Formula  Space group  Case  expt.  Method  Remark  Theoretical electronic band gap [eV]
Ge2SSe  -  ultrathin sheet  -  DFT-r2SCAN  doubtful: it relaxed to a cell whose proportions differ from the given one's by over 8%  1.96
zincblende InP  F-43m, #216  -1% axial strain in the [111] direction  unstrained InP (F-43m): band gap 1.34 eV (298 K)  DFT-HSE06  -  1.26
AuO2  Fmmm, #69  -3% (001) biaxial strain  -  LAK  -  0.00
Na4PbCTe  R3m, #160  -  -  PBEsol+D3(BJ)  -  0.88
CaMnSO2  P4/mmm  at 2 GPa  -  DFT (LDA)  -  0.00
AlSi2O6  C222  -  -  SCAN  -  0.00
YSc2InN4  Pmm2, #25  +1.6% (001) biaxial strain  -  DFT-PBEsol  -  0.68
K2Zn3P2Br2  Ima2, #46  -  -  PBE0@PBE  -  3.64
Sc2GaAlO6  P-6m2, #187  -  -  DFT-r2SCAN  -  3.87
TiTaNbCo9  P4mm, #99  -2% (001) biaxial strain  -  PW91  -  0.00
Sr2GaNbN4  P4mm, #99  -  -  DFT-PBEsol  -  0.30
Pt7Si4  Imm2, #44  +0.5% (100) biaxial strain  -  DFT-PBEsol  -  0.00
MgAgSb  F-43m  -1.2% biaxial strain in the (001) plane  unstrained MgAgSb (I-4c2): band gap 0.16 eV (estimate from experiment)  DFT-PBE  -  0.00
Ru3NiSi4  Pm, #6  -2.4% (100) biaxial strain  -  DFT (LDA)  -  0.00
Li3Ag3Cl5Br  P3m1, #156  -  -  HSE06@PBE  -  2.85
MgZrS3  P1, #1  -  -  DFT-r2SCAN  -  0.74
SrTiO3  Amm2, #38  -1.5% axial strain in the [001] direction  unstrained SrTiO3 (cubic perovskite): band gap 3.3 eV (stated as direct at zone centre)  DFT-PBE  -  1.95
CsCNS  Pnma  -  -  HSE06@PBE  -  5.41
Ge2Ga2Te5  Cm, #8  -  -  DFT-r2SCAN  -  0.00
MgO  Fm-3m, #225  uniaxial [111] strain of +3%, laterally clamped  unstrained MgO (rock salt, Fm-3m): band gap 7.7 eV  B3LYP  -  6.28
HfTiO4  R-3m, #166  -  HfTiO4 (orthorhombic, Pbcn): optical gap 3.42 eV (film, annealed, indirect allowed transition, XPS Hf:Ti 0.38:0.62, optical absorption)  DFT-PBE  -  1.54
Rb2AgSbO4  P21/m  -  -  HSE06@PBE  -  2.63
ZrTiNbN3  P3m1, #156  shear strain of +5.4% between the [11-20] and [0001] directions  -  rev-vdW-DF2  -  0.00
HfZrO4  Pc, #7  -  -  mBJ  -  5.00
PbZr3O4F6  Fm-3m, #225  P = 12 GPa  -  HSE06@PBE  -  3.95
MgSnO2  P4mm, #99  P = 2 GPa  -  HSE06+D3(BJ)  -  1.89
SrCaF4  R-3m, #166  -  -  GW (G0W0@PBEsol)  -  10.32
InBr3  P-3m1, #164  P = 12 GPa  -  AM05  -  0.00
GeSiO4  C2, #5  +1.5% axial strain in the [001] direction  -  GLLB-SC  -  7.71
InAl3As4  P-43m  +2.25% uniaxial strain along [001]  -  RPBE  -  1.10
cinnabar-type CdTe  P3121, #152  +3% (10-10) biaxial strain  unstrained CdTe (phase not stated): band gap 1.5 eV (rounded value)  RPBE  doubtful: so small a gap may close between the k-points  0.02
Mg3CdO4  Pm-3m, #221  -  -  GW (G0W0@PBE)  -  2.83